cubic Sn₃Pb in Pm3̄m
functional: LAK
formation energy: 0.32 eV/atom

orthorhombic TiSn in Pnma
functional: DFT-HSE06
volume: 19.9 Å³/atom

MgZnSeTe in Cc
functional: LDA+U
hole mass (harmonic mean over directions): 0.362 m_e

rhombohedral Na₄KH₅ in R3̄m
functional: DFT-PBEsol
static dielectric constant: 9.6

ThO2 in Fm-3m, at 6 GPa
functional: DFT-HSE06
calculated band gap: 6.20 eV
expt.: ThO2 (Fm-3m) at ambient pressure: band gap = 5.5 eV (approximate)

tetragonal MgHgTe₂ in I4̄2d
functional: DFT-r2SCAN
volume: 34.6 Å³/atom

rhombohedral Na₂SiTeO₆ in R3
functional: HSE06+BSE
binding energy of the lowest direct exciton: 1.515 eV
energy of the lowest bright exciton: 4.431 eV
refractive index at 589 nm with excitons: 1.796

Zn2Si2P3Sb in C2, on the lattice of Cd2Si2P3Sb
functional: mTASK
calculated smallest direct gap: 1.816 eV

Cd2Zn4SeS5 in P1
functional: evGW0@PBEsol
calculated band gap: 2.61 eV

In2Ga5P3Sb4 in R3m
functional: DFT-r2SCAN
calculated band gap: 0.00 eV

orthorhombic Ir₆Cd₃Al₂Ga in Cmmm
functional: DFT-PBEsol
formation energy: -0.28 eV/atom

cubic SnPtGe in F4̄3m
functional: SOGGA
remark: without LO-TO splitting
highest zone-center phonon frequency: 164 cm-1

rock salt TiN
functional: DFT-PBEsol
elastic constant C44: 169.2 GPa
Poisson's ratio (Hill average): 0.229
longitudinal speed of sound in a polycrystal: 10.13 km/s
transverse speed of sound in a polycrystal: 6.009 km/s
elastic Debye temperature: 942.0 K
expt.: C44 = 170 GPa (cubic), Poisson's ratio = 0.22, longitudinal speed of sound = 9.4 km/s (Brillouin scattering), transverse speed of sound = 5.72 km/s (Brillouin scattering), Debye temperature = 636 K (B1, calorimetric, computed per mole of metal atoms, not per mole of all atoms, low-temperature specific heat)

tetragonal AgCu₂Al in I4̄m2
functional: DFT-r2SCAN
formation energy: -0.07 eV/atom

Ti2Mo2N3 in C2/m
functional: HISS
density of states within about 0.2 eV of the Fermi level: 0.331 states/eV per atom

tetragonal BaYF₅ in P4/mmm, biaxial ε∥ = -1.5%, (001) plane
functional: DFT-r2SCAN
remark: without LO-TO splitting
highest zone-center phonon frequency: 437 cm-1

Dy2AsO2 in I4/mmm
functional: DFT-PBEsol
net magnetic moment: 2.01 μB/atom

trigonal In₄NAs₂Sb in P3m1
functional: DFT-HSE06
calculated band gap: 0.00 eV

monoclinic CsRbIn₂O₂ in Cm
functional: r2SCAN+D3(BJ)
hole mass (harmonic mean over directions): 1.089 m_e

rhombohedral VRh₃ in R3̄m
functional: PBEsol+DMFT
largest lasting moment of a d shell in the paramagnet: 0.126 μB
largest instantaneous moment of a d shell: 1.857 μB
mass enhancement of the quasiparticles: 1.198

hexagonal BaZnOTe in P6₃mc
functional: MACE-MPA-0+D3(BJ) (machine-learned potential)
volume: 25.4 Å³/atom

Sr2SnAgN in P4/mmm
functional: DFT-PBEsol
bulk modulus: 52 GPa

trigonal YAlPAs in P3m1
functional: DFT-r2SCAN
formation energy: -0.85 eV/atom

LiGaF4 in Cmmm
functional: HSE06+BSE
binding energy of the lowest direct exciton: 1.785 eV
energy of the lowest bright exciton: 6.704 eV
refractive index at 589 nm with excitons: 1.517

zinc blende HgSe in F4̄3m, ε_[111] = -1%, uniaxial
functional: PBEsol+D3(BJ)
energy relative to the unstrained cell: 0.495 meV/atom
uniaxial stress, positive in tension: -0.535 GPa

4H-SnSe₂
functional: optB88-vdW
remark: without LO-TO splitting
highest zone-center phonon frequency: 233 cm-1

rhombohedral HfSnPtSe₆ in R3, biaxial ε∥ = +1.2%, (0001) plane
functional: r2SCAN+D3(BJ)
remark: without LO-TO splitting
highest zone-center phonon frequency: 225 cm-1

rhombohedral SnTe in R3̄m
functional: DFT (LDA)
calculated band gap: 0.00 eV
expt.: SnTe (NaCl type, Fm-3m): band gap = 0.18 eV (300 K)

orthorhombic LiSiNO in Pmmn
functional: DFT-r2SCAN
mean electron effective mass: 0.54 m_e

trigonal VTaP₂ in P3̄m1, fixed VWP₂ cell
functional: DFT-PBEsol
remark: without LO-TO splitting
highest zone-center phonon frequency: 451 cm-1

BaNb2O6 in C2/m, -0.8% uniaxial strain along [001]
functional: HISS+SOC
volume: 15.4 Å³/atom
expt.: unstrained BaNb2O6 (P21/c): volume = 13.86 Å³/atom (diffraction)

trigonal Al₃As₂Sb in P3m1
functional: PET-OMat-S+D3(BJ) (machine-learned potential)
bulk modulus: 65 GPa